Within LDA, monoclinic TiTaSi4 (space group P2_1/m) (P21/m chemical order, 33% hetero-pairs) is found to have a density of 6.705 g/cm³, a mean distance to the nearest neighbour of 2.483 Å, a lattice constant a of 6.997 Å, a lattice constant b of 3.555 Å, a lattice constant c of 7.019 Å and a β of the conventional cell of 104.6 °.
rhombohedral Li4AsF (space group R-3m) was studied in GGA-PBEsol, where its density equals 2.581 g/cm³, its mean distance to the nearest neighbour equals 2.160 Å, its lattice constant a equals 4.280 Å, its lattice constant c equals 14.80 Å and its mean distance from the Li site to its first shell of neighbours equals 2.616 Å.
As measured, SiC (P63mc) has a density of 3.24 g/cm³ (6H, 300 K, from lattice parameters) and a = 3.08, c = 15.12 Å (6H, 298 K). Within GGA-PBE, 6H-SiC is found to have a density of 3.172 g/cm³, a mean distance to the nearest neighbour of 1.895 Å, a lattice constant a of 3.095 Å, a lattice constant c of 15.19 Å and a shortest distance from Si to another atom of 1.894 Å.
When SnSe (Fm-3m) is measured, a = 6.02 Å (cF8). When SnSe (Pnma) is measured, the density is 6.179 g/cm³ (273 K). rock salt SnSe was studied in GGA-PBEsol, where its density equals 6.231 g/cm³, its mean distance to the nearest neighbour equals 2.975 Å, its lattice constant a equals 5.951 Å and its mean distance from the Sn site to its 6 nearest neighbours equals 2.975 Å.
trigonal TiNbWC3 (space group P3m1) was studied in r²SCAN, where its density equals 9.425 g/cm³, its mean distance to the nearest neighbour equals 2.187 Å, its lattice constant a equals 3.104 Å, its lattice constant c equals 7.615 Å and its mean distance from the Ti site to its 6 nearest neighbours equals 2.184 Å.
tetragonal Pb2TiZrO6 (space group P4/mmm) was studied in GGA-PBE, where its density equals 7.977 g/cm³, its mean distance to the nearest neighbour equals 2.173 Å, its lattice constant a equals 5.743 Å, its lattice constant c equals 4.100 Å and its mean distance from the Zr site to its 6 nearest neighbours equals 2.078 Å.
BaCuRuAs2 (space group I-4m2) was studied in GGA-PBE, where its density equals 6.902 g/cm³, its mean distance to the nearest neighbour equals 2.658 Å, its lattice constant a equals 4.140 Å, its lattice constant c equals 12.69 Å and its mean distance from the Ru site to its 4 nearest neighbours equals 2.457 Å.
Within GGA-PBEsol, tetragonal LaBiAl2O6 (space group P4/nbm) is found to have a density of 7.703 g/cm³, a mean distance to the nearest neighbour of 2.013 Å, a lattice constant a of 5.317 Å and a lattice constant c of 7.592 Å.
Within rev-vdW-DF2, rhombohedral Pb4C3Ge (space group R3m) is found to have a density of 8.821 g/cm³, a mean distance to the nearest neighbour of 2.369 Å, a lattice constant a of 3.891 Å, a lattice constant c of 40.38 Å and a mean distance from the Pb site to its first shell of neighbours of 2.351 Å.
Within GGA-PBEsol, trigonal VZr7N8 (space group P-3m1) is found to have a density of 6.995 g/cm³, a mean distance to the nearest neighbour of 2.264 Å, a lattice constant a of 6.261 Å, a lattice constant c of 5.605 Å and a mean distance from the Zr site to its 6 nearest neighbours of 2.294 Å.
tetragonal Ca3Hf3Cd2C2 (space group P-4m2) was studied in r²SCAN, where its density equals 7.087 g/cm³, its mean distance to the nearest neighbour equals 2.511 Å, its lattice constant a equals 4.673 Å, its lattice constant c equals 9.705 Å and its mean distance from the Cd site to its 12 nearest neighbours equals 3.348 Å.
Within GGA-PBEsol, Co2Ni2Mn (space group R-3m) is found to have a density of 9.435 g/cm³, a mean distance to the nearest neighbour of 2.418 Å, a lattice constant a of 2.434 Å, a lattice constant c of 29.87 Å and a mean distance from the Mn site to its 12 nearest neighbours of 2.420 Å.
Within GGA-PBE, HfGeO4 (space group P2/c) is found to have a density of 8.164 g/cm³, a mean distance to the nearest neighbour of 1.921 Å, a lattice constant c of 5.043 Å and a mean distance from the Ge site to its 6 nearest neighbours of 1.932 Å.
Within GGA-PBE, orthorhombic ScSr2BiO6 (space group Imm2) is found to have a density of 6.056 g/cm³, a mean distance to the nearest neighbour of 2.229 Å, a lattice constant a of 5.881 Å, a lattice constant b of 8.319 Å, a lattice constant c of 5.886 Å and a mean distance from the Sr site to its 3 nearest neighbours of 2.883 Å.
Within GGA-PBE, monoclinic ZrTi3O8 (space group P2) is found to have a density of 4.553 g/cm³, a mean distance to the nearest neighbour of 1.898 Å, a lattice constant a of 4.692 Å, a lattice constant b of 5.632 Å, a lattice constant c of 5.008 Å and a β of the conventional cell of 90.99 °.
In experiments on BaSnO3 (Pm-3m), the density is 7.24 g/cm³ (cubic, 298 K) and a = 4.116 Å (cubic perovskite). cubic perovskite BaSnO3 (R3m starting geometry) was studied in GGA-PBEsol, where its density equals 7.141 g/cm³, its mean distance to the nearest neighbour equals 2.239 Å, its lattice constant a equals 4.135 Å and its shortest distance from Sn to another atom equals 2.068 Å.
tetragonal AsGa2AlSb4 (space group P-4m2) was studied in GGA-PBEsol, where its density equals 5.037 g/cm³, its mean distance to the nearest neighbour equals 2.674 Å, its lattice constant a equals 4.386 Å, its lattice constant c equals 12.48 Å and its mean distance from the Sb site to its 4 nearest neighbours equals 2.692 Å.
Within GGA-PBE, trigonal Ti3CN2 (space group P-3m1) is found to have a density of 5.192 g/cm³, a mean distance to the nearest neighbour of 2.128 Å, a lattice constant a of 3.026 Å, a lattice constant c of 7.408 Å and a mean distance from the Ti site to its 6 nearest neighbours of 2.139 Å.
Within rev-vdW-DF2, trigonal PbReS2Se2 (space group P3m1) is found to have a density of 7.522 g/cm³, a mean distance to the nearest neighbour of 2.588 Å, a lattice constant a of 3.668 Å, a lattice constant c of 11.66 Å and a mean distance from the Pb site to its 6 nearest neighbours of 2.738 Å.
tetragonal Li2HgI4 (space group I-4) was studied in r²SCAN, where its density equals 4.636 g/cm³, its mean distance to the nearest neighbour equals 2.777 Å, its lattice constant a equals 6.345 Å and its mean distance from the Li site to its 4 nearest neighbours equals 2.768 Å.
tetragonal CsYHf2O6 (space group P4/mmm) was studied in GGA-PBE, where its density equals 7.928 g/cm³, its mean distance to the nearest neighbour equals 2.215 Å, its lattice constant a equals 4.135 Å, its lattice constant c equals 8.265 Å and its mean distance from the Hf site to its 6 nearest neighbours equals 2.084 Å.
rhombohedral Cd2AsF (space group R-3m) (10 GPa) was studied in GGA-PBEsol, where its density equals 8.499 g/cm³, its mean distance to the nearest neighbour equals 2.555 Å and its mean distance from the Cd site to its first shell of neighbours equals 2.793 Å.
rhombohedral Al2AsP (space group R3m) was studied in GGA-PBE, where its density equals 2.994 g/cm³, its mean distance to the nearest neighbour equals 2.410 Å, its lattice constant a equals 3.972 Å, its lattice constant c equals 19.47 Å and its mean distance from the P site to its 4 nearest neighbours equals 2.407 Å.
monoclinic GeCdZn4O6 (space group Cm) was studied in GGA-PBE, where its density equals 5.516 g/cm³, its mean distance to the nearest neighbour equals 1.985 Å, its lattice constant a equals 12.85 Å, its lattice constant b equals 3.315 Å, its lattice constant c equals 8.125 Å and its β of the conventional cell equals 109.2 °.
orthorhombic Cu6SnPb (space group Pmm2) was studied in GGA-PBEsol, where its density equals 10.17 g/cm³, its mean distance to the nearest neighbour equals 2.582 Å, its lattice constant a equals 4.237 Å, its lattice constant b equals 5.529 Å, its lattice constant c equals 4.931 Å and its mean distance from the Pb site to its 12 nearest neighbours equals 2.816 Å.
Within GGA-PBE, WV3O8 (space group Cmmm) is found to have a density of 6.137 g/cm³, a mean distance to the nearest neighbour of 1.933 Å, a lattice constant a of 6.518 Å, a lattice constant b of 6.620 Å, a lattice constant c of 5.828 Å and a mean distance from the V site to its 6 nearest neighbours of 1.973 Å.
orthorhombic InB3N3P (space group Pmm2) was studied in r²SCAN+D3(BJ), where its density equals 3.695 g/cm³, its mean distance to the nearest neighbour equals 1.578 Å, its lattice constant a equals 2.849 Å, its lattice constant b equals 6.549 Å, its lattice constant c equals 5.304 Å and its mean distance from the In site to its 3 nearest neighbours equals 1.960 Å.
Within GGA-PBEsol, monoclinic Ga7N2P3As2 (space group Cm) is found to have a density of 5.045 g/cm³, a mean distance to the nearest neighbour of 2.190 Å, a lattice constant a of 12.22 Å, a lattice constant b of 3.716 Å, a lattice constant c of 11.04 Å and a β of the conventional cell of 94.99 °.
Hf2Si6C7Ge (space group P3m1) was studied in GGA-PBEsol, where its density equals 5.634 g/cm³, its mean distance to the nearest neighbour equals 1.950 Å, its lattice constant a equals 3.200 Å, its lattice constant c equals 22.68 Å and its mean distance from the Hf site to its first shell of neighbours equals 2.082 Å.
rhombohedral Ru3Cu3Al2 (space group R-3m) was studied in GGA-PBEsol, where its density equals 8.963 g/cm³, its mean distance to the nearest neighbour equals 2.457 Å, its lattice constant a equals 4.189 Å, its lattice constant c equals 20.03 Å and its mean distance from the Ru site to its 14 nearest neighbours equals 2.712 Å.
tetragonal PbAl2ZrO6 (space group P4/mmm) was studied in GGA-PBEsol, where its density equals 7.333 g/cm³, its mean distance to the nearest neighbour equals 1.986 Å, its lattice constant a equals 3.690 Å, its lattice constant c equals 7.457 Å and its mean distance from the Pb site to its 12 nearest neighbours equals 2.749 Å.
Within PBE+D3(BJ), hexagonal SnMoSe2Te2 (space group P-6m2) is found to have a density of 7.281 g/cm³, a mean distance to the nearest neighbour of 2.894 Å, a lattice constant a of 3.319 Å, a lattice constant c of 15.01 Å and a mean distance from the Sn site to its 6 nearest neighbours of 3.251 Å.